formula  space group  method  remark  formation energy [eV per atom]  lab value
F2INa  No. 194  LDA  -  -1.97  -
Br4Rb2Se  No. 139  SG4  -  -1.14  -
Al2Bi3In3P2  No. 160  GGA-PBEsol  -  0.03  -
La-In-Ga compound LaInGa  No. 156  HSE  -  -0.70  -
Mg2Y2AgAu3  I4mm  PET-OMAD-S (machine-learned potential)  -  -0.63  -
Sc-Ni-Au compound Sc3NiAu2  No. 123  PET-OMat-S (machine-learned potential)  -  -0.71  -
At3BrHf4N4  No. 42  HSE06+D3(BJ)  -  -1.68  -
copper niobium vanadium oxide CuNbVO6  No. 1  GGA-PBEsol  -  -2.04  -
magnesium zinc fluoride MgZn3F8  No. 71  SevenNet-l3i5+D3(BJ) (machine-learned potential)  -  -2.66  -
Ta-Rh compound Ta2Rh  No. 140  HSE  doubtful: it includes the strain energy of another functional's geometry  -0.43  -
Y-Zn-Ga compound YZnGa3  No. 107  r²SCAN  -  -0.46  -
HfSi  Fm-3m  HSE  doubtful: it includes the strain energy of another functional's geometry  -0.62  HfSi (Pnma): formation enthalpy = -34 kcal/mol, or -0.737 eV/atom (298 K, listed as formation energy)
barium strontium indium carbide Ba2SrInC  No. 123  HSE  doubtful: it includes the strain energy of another functional's geometry  0.29  -
hafnium molybdenum carbide Hf3MoC4  No. 221  PET-OMAD-S (machine-learned potential)  -  -0.74  -
Li2MgBr2Cl2  Cmmm  r2SCAN+D3(BJ)-ATM  -  -2.02  -
AsIn3PSb  No. 156  PET-MAD-S 1.6 (machine-learned potential)  -  -0.30  -
Hf2IClBr4  Pm  HSE06+D3(BJ)  -  -1.65  -
PtZn2Cu  Cmmm  HSE  -  -0.43  -
calcium zinc lead arsenide CaZnPb2As4  No. 82  AM05  doubtful: it includes the strain energy of another functional's geometry  -0.08  -
Sc6BiAs2Se3  C2/m  HSE  -  -1.56  -
ScZnAsO  R-3m  MACE-MPA-0 (machine-learned potential)  -  -1.70  -
B3CNb2Zr4  No. 5  GGA-PBEsol  -  -0.44  -
barium strontium iron phosphide BaSrFe4P4  No. 65  GGA-PBEsol  -  -0.91  -
vanadium aluminum carbide V2AlC  No. 166  HSE  doubtful: it includes the strain energy of another functional's geometry  -0.54  V2AlC (P63/mmc): formation enthalpy = -188.3 kJ/mol (298 K, from measured equilibrium temperature)
Ti2MoNi  P4/mmm  r2SCAN+rVV10  -  -0.26  -
AuCuIn2S4  I-4  r2SCAN+D3(BJ)  -  -0.56  -
silver rhodium sulfide AgRhS2  No. 166  r²SCAN  -  -0.47  -
HHgPSi  No. 156  RPA@r2SCAN  -  -0.05  -
La-Zn-In compound La4ZnIn  No. 123  GGA-PBEsol  -  -0.23  -
BeMg3N2O  No. 123  RPA@r2SCAN  -  -1.51  -
titanium telluride Ti2Te  No. 194  RPA@r2SCAN  -  -0.36  -
strontium silver phosphide SrAg2P4  No. 139  HSE  doubtful: it includes the strain energy of another functional's geometry  -0.23  -